Simulation summary

At the DFT-PBEsol level, Si5GeN8 (Pm) (+3% uniaxial strain along [100]) shows a mean atomic volume of 11 Å³/atom.
According to DFT-PBEsol, InGaPAs (P-4m2) (-0.75% biaxial strain in the (001) plane) has a mean atomic volume of 24 Å³/atom.
According to vdW-DF2, MgZn3O4 (Cm) has a mean atomic volume of 13 Å³/atom.
At the DFT (LDA) level, ZrWSi (Ima2) shows a mean atomic volume of 16 Å³/atom.
According to PBE+D3(BJ)-ATM, ordered Mg0.5Zn0.5O (P-4m2) (at 10 GPa) has a mean atomic volume of 11 Å³/atom.
At the rVV10 level, ordered W0.5Mo0.5Te2 (Pm) shows a mean atomic volume of 27 Å³/atom.
At the MACE-MPA-0 (machine-learned potential) level, shandite-type Pd3Pb2Se2 shows a mean atomic volume of 22 Å³/atom.
According to DFT-PBEsol, hexagonal InGaO3 (+1% uniaxial strain along [0001]) has a mean atomic volume of 12 Å³/atom. In the lab, unstrained InGaO3 (P63/mmc) shows a volume of 11.42 Å³/atom (diffraction).
At the PET-OMat-S (machine-learned potential) level, NaCl-type strontium telluride shows a mean atomic volume of 38 Å³/atom.
According to PET-OMat-S+D3(BJ) (machine-learned potential), ScInAlN3 (Imm2) (-1% uniaxial strain along [100]) has a mean atomic volume of 11 Å³/atom.
At the DFT (r2SCAN) level, Li3Fe3PtO8 (R-3m) (remark: not the ground state) shows a mean atomic volume of 10 Å³/atom.
According to DFT (LDA), cobalt(II) iodide (P-3m1) has a mean atomic volume of 25 Å³/atom.
According to DFT-PBEsol, SnWO5 (Pm) has a mean atomic volume of 14 Å³/atom.
According to r²SCAN+rVV10, Ge2SSe (Pmn21) has a mean atomic volume of 22 Å³/atom.
At the DFT (LDA) level, InTaS2Se2 (Pm) (+1% biaxial strain in the (100) plane) shows a mean atomic volume of 23 Å³/atom.
At the PET-OMat-S (machine-learned potential) level, PtNi5Si3 (Amm2) (-2.4% biaxial strain in the (001) plane) (remark: doubtful: it relaxed to a cell whose proportions differ from the given one's by over 8%) shows a mean atomic volume of 12 Å³/atom.
According to DFT-PBEsol, B1 niobium carbide has a mean atomic volume of 11 Å³/atom. Experimentally, it has a volume of 11.16 Å³/atom (diffraction).
At the PW91 level, 21R-SiC (R3m) shows a mean atomic volume of 11 Å³/atom. When SiC (P3m1) is measured, the volume is 10.33 Å³/atom (diffraction).
At the PBE+D3(BJ) level, TaMoSn2S8 (Pmm2) (+0.5% biaxial strain in the (010) plane) shows a mean atomic volume of 21 Å³/atom.
According to DFT (r2SCAN), Ga6PSb5 (Cm) has a mean atomic volume of 27 Å³/atom.
At the PET-MAD-S 1.6 (machine-learned potential) level, Hf4Co7Ge6 (Im-3m) shows a mean atomic volume of 14 Å³/atom.
According to DFT (r2SCAN), silver(II) oxide (P4_2/mmc) (-1.6% biaxial strain in the (001) plane) has a mean atomic volume of 14 Å³/atom. As measured, unstrained AgO (C2/c) has a volume of 13.33 Å³/atom (diffraction).
At the DFT-PBE level, bismuth antimonate (P-4m2) (at 4 GPa) shows a mean atomic volume of 13 Å³/atom. Measurements on BiSbO4 (C2/c) at ambient pressure find a volume of 12.86 Å³/atom (293 K, diffraction).
According to DFT-PBEsol, Zn2Cd4SeTe5 (Pmm2) has a mean atomic volume of 31 Å³/atom.